Calculated properties

Crystal & Space group & experimental value & Functional & Remark & Highest optical phonon frequency at Γ [cm^-1] \\
\hline
Li2YIO6 & R-3 & - & r2SCAN meta-GGA & without LO-TO splitting & 763 \\
inverse spinel Mg2SnO4 & Imma & - & r2SCAN meta-GGA & without LO-TO splitting & 656 \\
demicheleite-(Br) (BiSBr) & Pnma & highest zone-centre phonon = 286.7 cm⁻¹ (Raman spectroscopy) & r2SCAN+rVV10 & without LO-TO splitting & 297 \\
alumotantite (AlTaO4) & - & - & r2SCAN meta-GGA & without LO-TO splitting & 870 \\
TlTaBr5Cl3 & P1 & - & r2SCAN+rVV10 & without LO-TO splitting & 365 \\
AgLuTe2 & P-421m & - & r2SCAN meta-GGA & without LO-TO splitting & 149 \\
NaNbI2Cl6 & P-1 & - & r2SCAN+rVV10 & without LO-TO splitting & 365 \\
KTa(BO3)2 & R-3 & - & HSE06 hybrid DFT & without LO-TO splitting & 1256 \\